Simulation summary

orthorhombic AlSc₃YN₅ in Imm2, +1.2% (010) biaxial strain; mBJ; calculated lowest direct band-gap energy E_dir 1.586 eV
trigonal GaIn₂As₃ in P3m1; DFT (PBE); mean atomic volume 27.7 Å³ per atom
VLiI₄, two-dimensional structure; DFT-LDA (remark: not the ground state); workfunction 5.46 eV
L10 CuNi, -2.4% (001) biaxial strain; EAM (force field); mean atomic volume 11.3 Å³ per atom
trigonal PbSi₂C₂Sn in P3m1; DFT (r2SCAN); mean density of states in a window of roughly ±0.2 eV centred on EF 0.293 states/eV per atom
rhombohedral ZrSc₂SrO₆ in R32; DFT (PBEsol); mean atomic volume 12.5 Å³ per atom
monoclinic ordered Hf₀.₅Ti₀.₅Si in P2₁/m, -2.4% strain applied along the [001] axis; MACE-MPA-0 (machine-learned potential); total energy per atom referenced to zero strain 4.510 meV per atom; longitudinal stress in uniaxial tension (+) or compression (−) -3.714 GPa
La2MoAl8 in P4/mmm; MACE-MPA-0 (machine-learned potential); heat of formation -0.22 eV per atom
tetragonal RuSrO₃ in I4/mcm; PW91; mean density of states in a window of roughly ±0.2 eV centred on EF 0.446 states/eV per atom; electron spin polarization in an energy window around EF -29.53 %; maximum spin magnetic moment on a single atom 1.198 μ_B [experimental value: RuSrO3 (perovskite, Pnma): ordered moment = 1.4 μB (for Ru, neutron diffraction)]
monoclinic Pb₂P₂O₇ in P2₁/c, +3% (001) biaxial strain; DFT (PBEsol); longest P bond length in the first coordination shell 1.599 Å; (001) out-of-plane strain -0.457 %
cubic IrMoTi₂ in Fm3̄m; DFT (PBEsol); mean atomic volume 14.7 Å³ per atom
2H-AlAgO₂, +1.5% (0001) biaxial strain; WC; calculated lowest direct band-gap energy E_dir 2.535 eV
cubic TaKO₃, -1% (001) biaxial strain; SevenNet-l3i5 (machine-learned potential); mean atomic volume 12.9 Å³ per atom [experimental value: unstrained TaKO3 (Pm-3m): volume = 12.69 Å³/atom (298 K, diffraction)]
low quartz (SiO₂), under 16 GPa; non-SCC DFTB (tight binding); mean atomic volume 9.6 Å³ per atom [experimental value: SiO2 (P3221) at ambient pressure: volume = 12.56 Å³/atom (diffraction)]
monoclinic TiGeSi₄N₈ in Pm; DFT (PBEsol); mean atomic volume 11.3 Å³ per atom
trigonal Ge₇Si₅ in P3m1, -3% (101̄0) biaxial strain; GFN1-xTB (tight binding); mean atomic volume 22.5 Å³ per atom
LiAgTaNbO6 in R3, +2% uniaxial strain along [1-100]; DFT (PBE) (remark: doubtful); conduction-band effective mass 1.10 mₑ
rock-salt CsF, biaxially strained by +3% in the (001) plane, cell otherwise fixed; DFT (PBE); calculated lowest direct band-gap energy E_dir 5.217 eV
rhombohedral Cu₂NiPt in R3̄m; DFT (PBEsol); ρλ along the c-axis 13.94 10⁻¹⁶ Ω m²
monoclinic CdSbTe₃ in C2/m; PBE+D3(BJ); heat of formation 0.02 eV per atom
rhombohedral TiHf₄CN₄ in R3m, +0.75% strain applied along the [112̄0] axis; DFT (PBE); a-axis lattice constant 3.194 Å; c-axis length 38.84 Å; density 11.99 g/cm3; average nearest-neighbour interatomic distance 2.233 Å; shortest C–neighbor distance in the first coordination shell 2.186 Å; longest C bond length in the first coordination shell 2.252 Å
cubic WZnSr₂O₆ in Fm3̄m; PET-OMat-S (machine-learned potential); mean atomic volume 13.1 Å³ per atom [experimental value: volume = 12.59 Å³/atom (diffraction)]
monoclinic ordered InP₀.₆As₀.₄ in Cm, +2.4% strain applied along the [010] axis; DFT (PBEsol); total energy per atom referenced to zero strain 3.848 meV per atom; longitudinal stress in uniaxial tension (+) or compression (−) 1.889 GPa
L10 PdFe in P4/mmm; DFT (PBEsol); density 10.23 g/cm3; average nearest-neighbour interatomic distance 2.645 Å; a-axis lattice constant 2.662 Å; c-axis length 3.716 Å; mean bond length between the Pd site and its 12 nearest neighbours 2.651 Å [experimental value: a = 2.73, c = 3.73 Å (L1_0, small primitive tetragonal cell)]